Within r2SCAN, from the optical spectrum, Br$_{2}$Sr$_{2}$Te$_{5}$ (Cmcm) is found to have a free-carrier plasma energy of 6.34 eV.
Within PBEsol, the (11-2) surface of Nb5TcNi2B6 (Cm) (no spin) is found to have a γ$_{surf}$ of 3.57 J/m^2.
4H-GaN (temperature: 300) was studied in r2SCAN, where its highest principal lattice thermal conductivity (LTC) at 300 K from an r2SCAN phonon BTE calculation equals 184.32 W/mK, its lattice contribution to the thermal conductivity at 300 K (directional average, single isotope per element, r2SCAN + BTE) equals 244.47 W/mK, its four-phonon scattering fraction for heat-carrying modes at 300 K from the Boltzmann transport equation with r2SCAN equals 5.2 %, its cutoff MFP giving half of the total lattice thermal conductivity at 300 K by the BTE with the r2SCAN meta-GGA equals 285.4 nm, its κ$_{lat}$ along the a axis at 300 K from the phonon Boltzmann equation in r2SCAN equals 184.32 W/mK and its κ$_{ph}$(300 K) parallel to b from the Peierls–Boltzmann equation at the r²SCAN level equals 184.32 W/mK. Measurements on GaN (wurtzite, P63mc) find a thermal conductivity of 215 W/(m K) (in the basal plane, low defect density, natural isotopes).
BiNaSeTe (F$\bar{4}$3m) was studied in r2SCAN+rVV10, where its highest principal lattice thermal conductivity (LTC) at 300 K from an r2SCAN phonon BTE calculation equals 1.09 W/mK.
Within r2SCAN, BeO$_{3}$Si (R$\bar{3}$c) is found to have a bulk modulus B of 296 GPa.
Li$_{2}$OSr (P4/nmm) was studied in r2SCAN, where its mass density equals 2.58 g/cm3, its decomposition energy (negative if stable) equals 21 meV per atom, its cohesive energy equals 3.41 eV/atom and its electronic DOS g(E$_{F}$) equals 0.24 per eV per atom.
Within HSE06, La$_{2}$N$_{3}$NbO$_{3}$Ti (P2$_{1}$) is found to have a computed minimum direct band gap of 2.27 eV, a computed SOC-corrected band gap of 2.22 eV, a mass density of 6.65 g/cm3 and a decomposition energy (negative if stable) of 17 meV per atom.
LaSbTe (P4/nmm) was studied in r2SCAN+rVV10, where its formation energy equals -1.49 eV/atom.
Within r2SCAN+rVV10, BiS$_{4}$Tl (Ibca) is found to have a mass density of 6.16 g/cm3, a decomposition energy (negative if stable) of 41 meV per atom and a cohesive energy of 3.14 eV/atom.
Within HSE06, GeP$_{4}$SnZn$_{2}$ (I$\bar{4}$) is found to have a largest eigenvalue of the κ$_{l}$ tensor at 300 K (HSE06 + BTE) of 32.84 W/mK.
Within r2SCAN+rVV10, BaY2Be2As4 (R-3m) is found to have a computed VBM–CBM gap of 0.11 eV.
Within Boltzmann equation in the hybrid HSE06, HfNiSi (F-43m) (temperature: 300) is found to have a mean phonon thermal conductivity at 300 K from Boltzmann transport with the HSE06 hybrid functional of 36.78 W/mK, a HSE06 Boltzmann-transport lattice thermal conductivity κ$_{l}$ along the poorest-conducting direction at 300 K of 36.78 W/mK, a κ$_{ph}$ anisotropy ratio (max/min, 300 K, HSE06-BTE) of 1.00, an average phonon broadening relative to mode frequency at 300 K from the BTE with the HSE06 hybrid functional of 0.46 % and a fractional contribution of the wave-like channel to κ$_{ph}$ at T = 300 K (BTE, HSE06 force constants) of 0.11 %.
Within HSE06, beta-As$_{2}$Te$_{3}$ is found to have a computed minimum direct band gap of 0.60 eV. As measured, As2Te3 (C2/m) has a band gap of 1.0 eV (298 K).
TaMo3 (P4/mmm) was studied in r2SCAN, where its volume per atom equals 16.1 Å³ per atom.
InAsS4 (I-4) was studied in r2SCAN, where its mass density equals 3.33 g/cm3, its decomposition energy (negative if stable) equals 75 meV per atom and its cohesive energy equals 3.16 eV/atom.
Within Ziman's formula (on r2SCAN's electron-phonon coupling, with PBEsol's spin-orbit correction), Ru$_{2}$Ta (Pnma) (spin-orbit: if heavy) is found to have a relative increase in electron-phonon resistivity with temperature at 300 K in r²SCAN (spin-orbit correction included, if any) of 0.363 % per K.
Within HSE06, BaS$_{8}$ (C2/c) is found to have a computed minimum direct band gap of 2.62 eV and a computed SOC-corrected band gap of 2.55 eV.
Within r2SCAN, Sb$_{6}$Sn$_{5}$ (P4/nmm) is found to have a degree of current spin polarization (negative when minority-spin dominated) of 0.00 %, a smallest principal value of the plasma frequency tensor of 2.48 eV, a maximum plasma frequency over all directions of 8.50 eV, a resistivity scaling figure of merit ρ$_{0}$ × λ of 13.3 10⁻¹⁶ Ω m², a product of bulk resistivity and mean free path along the most favourable axis of 9.4 10⁻¹⁶ Ω m² and a resistivity scaling figure of merit ρ$_{0}$ × λ (worst axis) of 87.7 10⁻¹⁶ Ω m².
Within r2SCAN+U, HfO$_{4}$Ti (I4$_{1}$/amd) is found to have a net magnetization of 0.00 Bohr magnetons per atom.
Within r2SCAN, BiO$_{7}$Sr$_{4}$ (P2$_{1}$) is found to have a volume per atom of 16.2 Å³ per atom.
MgN$_{4}$Ta$_{3}$ (Pmma) was studied in r2SCAN, where its formation energy equals -1.30 eV/atom.
CrB-type GeY was studied in r2SCAN, where its r2SCAN electron-phonon resistivity at 300 K in the lowest-resistivity direction equals 13.93 μΩ·cm, its maximum-to-minimum directional resistivity ratio from the r²SCAN functional equals 6.70, its phonon contribution to the resistivity at 77 K (Ziman formula, r2SCAN meta-GGA) equals 4.37 μΩ·cm, its phonon-limited (1/ρ)(dρ/dT) at T = 300 K from r2SCAN equals 0.360 % per K, its Drude relaxation time at 300 K (r2SCAN) equals 11.6 fs and its Drude plasma frequency calculated with r2SCAN equals 3.86 eV.
Within r2SCAN, Ag$_{3}$MgSc$_{4}$ (001) (Pmmm) is found to have a γ$_{surf}$ of 1.20 J/m^2.
LaN$_{4}$NaZr$_{2}$ (R$\bar{3}$m) was studied in HSE06, where its volume per atom equals 14.1 Å³ per atom.
Within r2SCAN, K2NiP2 (Cmcm) is found to have a volume per atom of 24.4 Å³ per atom. Experiment gives it a volume of 24.76 Å³/atom (diffraction).
Within r2SCAN, MnNiZn (Cmcm) is found to have a computed VBM–CBM gap of 0.00 eV.
BiLi$_{2}$MgPbSc (R3m) was studied in HSE06, where its volume per atom equals 25.8 Å³ per atom.
CoRe$_{3}$W (Amm2) was studied in r2SCAN, where its formation energy equals 0.17 eV/atom.
MgSSeZn (P3m1) was studied in HSE06, where its volume per atom equals 23.0 Å³ per atom.
Rb4Au3Br (P4/mmm) was studied in r2SCAN, where its net magnetization equals 0.00 Bohr magnetons per atom.
Within r2SCANh, Bi8Zr3Ti5O28 (P1) is found to have a computed SOC-corrected band gap of 3.49 eV, a mass density of 7.32 g/cm3 and a decomposition energy (negative if stable) of 21 meV per atom.
delafossite CuAlO2 (R-3m) was studied in r2SCAN, where its r2SCAN full-QHA average linear CTE at 300 K equals 6.6 ppm/K, its r²SCAN fraction of the positive part of CTE(300 K) compensated by modes with γ$_{i}$ < 0 equals 0.00 % and its r2SCAN-calculated κ$_{ph}$/CLTE at T = 300 K equals 9.67 MW/m. Experimentally, it has a linear thermal expansion coefficient of 11 10⁻⁶/K (delafossite, along a).